{"compound": "AlPt5", "space_group": "P-62m, hexagonal", "method": "MEAM (force field)", "volume per atom [Å³/atom]": 14.7}
{"compound": "Rh3Pu", "space_group": "R-3m, rhombohedral", "method": "PET-OMat-S (machine-learned potential)", "volume per atom [Å³/atom]": 16.4, "observed": "Rh3Pu (Pm-3m): volume 16.51 Å³/atom (diffraction)"}
{"compound": "Zn2Rh4Sr3", "space_group": "C2/m, monoclinic", "method": "PBEsol", "volume per atom [Å³/atom]": 21.7}
{"compound": "ScCu3Ag2", "space_group": "R3m", "method": "PET-MAD-S 1.6 (machine-learned potential)", "volume per atom [Å³/atom]": 15.1}